Simulation summary

r2SCAN meta-GGA run on L21 Ru2TiGe finished: computed band-gap energy = 0.1 eV
TASK run on YTeBr (Cmcm) finished: computed band-gap energy = 2.3 eV
HSE06 hybrid DFT run on Tl3VSe4 (I-43m) finished: computed band-gap energy = 2.3 eV
HSE06 hybrid DFT run on PtP2S6 (C2) finished: computed band-gap energy = 1.9 eV
DD-r²SCANH with spin-orbit coupling run on Tl2Cu2GeS4 (P2/c) finished: computed band-gap energy = 1.3 eV
HSE06 hybrid DFT run on TlYO3 (R-3) finished: computed band-gap energy = 2.9 eV
GGA-PBE run on BaLa2Au3Ge3 (P3m1) finished: computed band-gap energy = 0.0 eV
HSE06 hybrid DFT run on CsBS2 (C2/c) finished: computed band-gap energy = 4.0 eV
HSE06 hybrid DFT run on wülfingite (zinc hydroxide) finished: computed band-gap energy = 5.0 eV
HSE06 hybrid DFT run on NiScThN3 (Imm2) finished: computed band-gap energy = 0.9 eV
HSE06 hybrid DFT run on ZnAl2Sb2I2 (P-4m2) finished: computed band-gap energy = 1.2 eV
GGA-PBEsol run on CeTh2O6 (P-3m1) finished: computed band-gap energy = 2.0 eV
r2SCAN meta-GGA run on Sc2Al12H (Cmmm), no spin finished: computed band-gap energy = 0.0 eV
r2SCAN meta-GGA run on cubic perovskite cesium lead fluoride finished: computed band-gap energy = 3.2 eV
r2SCAN meta-GGA run on LuU2Zr2C5 (R-3m) finished: computed band-gap energy = 0.0 eV
r2SCAN meta-GGA run on NiGaSb (R-3m) finished: computed band-gap energy = 0.0 eV
HSE06 hybrid DFT run on AlH3 (R-3c) finished: computed band-gap energy = 3.5 eV; vs lab value: optical gap = 3.72 eV (powder, UV-vis diffuse reflectance absorption edge)
HSE06 hybrid DFT run on LaSI (Pbca) finished: computed band-gap energy = 3.1 eV
HSE06 hybrid DFT run on Pr4Zn2P2O5 (Cmce) (remark: 4f levels left out) finished: computed band-gap energy = 1.6 eV
an optimally tuned hybrid with spin-orbit coupling run on CdI2-type germanium diiodide (P-3m1) finished: computed band-gap energy = 2.6 eV; vs lab value: band gap = 2.59 eV (optical measurement)
r2SCAN meta-GGA run on Pd2Pt3Ga (C2/m) finished: computed band-gap energy = 0.0 eV
an optimally tuned hybrid with spin-orbit coupling run on vacancy-ordered double perovskite Cs2HfBr6 (Fm-3m) finished: computed band-gap energy = 5.9 eV
HSE06+D3 run on magnesium indium selenide (MgIn2Se4) (R-3m) finished: computed band-gap energy = 1.4 eV
HSE06 hybrid DFT run on LiBe2AlO4 (R-3m) finished: computed band-gap energy = 9.0 eV